First-principles data

Within r²SCAN, the Ti3Fe2Co4GaGe2 (10-10) surface (P3m1, No. 156) is found to have a surface formation energy of 2.44 J m-2.

When NaVO3 (C2/c) is measured, the formation enthalpy is -1148 kJ/mol (298 K, Barin's thermochemical tables). Within r²SCAN, β-NaVO3 (Pnma) is found to have an enthalpy of formation of -2.49 eV/atom.

Within r²SCAN, the AgInGeS4 (010) surface (Pnma, No. 62) is found to have an ionization potential (IP) of 6.24 eV.

Fe2MoSi (Fm-3m, No. 225) was studied in r²SCAN, where its volumetric mass density equals 7.98 g/cc, its cohesive energy equals 4.97 eV/atom and its N(E_F) equals 0.70 per eV per atom.

The N(O) defect in KNa2VO4 (I-42m, No. 121) was studied in the study of a defect (r2SCAN, against HSE06's band edges), where its photon energy at the acceptor emission maximum equals 1.83 eV and its defect formation energy E_f (E_F at midgap, most favorable chemical potentials) equals 2.02 eV.

Within HSEsol, K8Ba8Nb8PoS31 (Pm) is found to have a volumetric mass density of 3.50 g/cc and an energy relative to competing phases of 22 meV atom⁻¹.

Co3AlSi4 (R-3m) was studied in r²SCAN, where its modulus of rigidity equals 93 GPa and its Young's modulus of elasticity equals 240 GPa.

Within r²SCAN, BaMg3Ga2Ge2O10ClF (P21) is found to have an enthalpy of formation of -2.54 eV/atom.

Be4TeSe3 (I-42m, No. 121) was studied in HSE, where its computed bandgap equals 3.11 eV.

the Ca7Mn8Si17O48 (010) surface (P1, No. 1) was studied in r2SCAN+U, where its surface formation energy equals 0.97 J m-2.

the ZnIn4Al2SiP8 (010) surface (P2, No. 3) was studied in r2SCAN+rVV10 (remark: may be polar), where its surface formation energy equals 1.15 J m-2.

Within the study of adsorption in HSE06+D4 (starting from r2SCAN's structures), the CsNb3O8 (001) surface (Pnma, No. 62) is found to have an energy of adsorption of OH from the D4-corrected HSE06 hybrid functional of 2.41 eV.

Within r2SCAN+rVV10, ScSiTe3 (R-3, No. 148) is found to have a net spin moment of 0.00 μ_B/atom.

Pr3Pt3Sb4 (I-43d) was studied in r²SCAN, where its V/N equals 24.9 Å3/atom.

GaO (Imm2, No. 44) was studied in HSE, where its computed bandgap equals 2.82 eV.

Within r2SCAN+rVV10, the Zn26SnTe27 (21-30) surface (P3m1, No. 156) (remark: perhaps lowered by a distortion) is found to have a surface formation energy of 0.49 J m-2.